DFT results

When Zr8CoNi3 [P422] is calculated with DFT (PBEsol), the V/N is 17.7 Å3/atom.

We ran MEAM (force field) on AlN [F-43m] (at 1.5 GPa) and found that its V/N is 10.3 Å3/atom. As measured, AlN (P63mc) at ambient pressure has a volume of 10.43 Å³/atom (diffraction).

When MgHgS2 [R-3m] (-0.5% biaxial strain in the (0001) plane) is calculated with PET-OMAD-S+D3(BJ) (machine-learned potential), the V/N is 22.5 Å3/atom.

When Ge3NiPd2Ti3 [Amm2] is calculated with DFT (PBEsol), the V/N is 14.6 Å3/atom.

We ran AM05 on I2K4O [I4/mmm] and found that its V/N is 35.7 Å3/atom.

We ran rVV10 on AsITe [P2_1/m] and found that its V/N is 33.8 Å3/atom.

When ordered Sn0.4Si0.2Ge0.4 [Cm] is calculated with r2SCAN meta-GGA, the V/N is 26.8 Å3/atom.

We ran r2SCAN meta-GGA on strontium zirconate [Pnma] (-1% (001) biaxial strain) and found that its V/N is 13.7 Å3/atom. As measured, unstrained SrZrO3 (Pnma) has a volume of 13.79 Å³/atom (diffraction).